Formula & Space group & Theory & Result & experiment \\
\hline
tantalum disilicide & Cmcm & r2SCAN+rVV10 & mean atomic volume 14.8 Å³ per atom & TaSi2 (P6422): volume 14.47 Å³/atom (diffraction) \\
BeIn$_{2}$Te$_{4}$ & I$\bar{4}$2m & r2SCAN+rVV10 & CBM effective mass 0.26 m₀ & - \\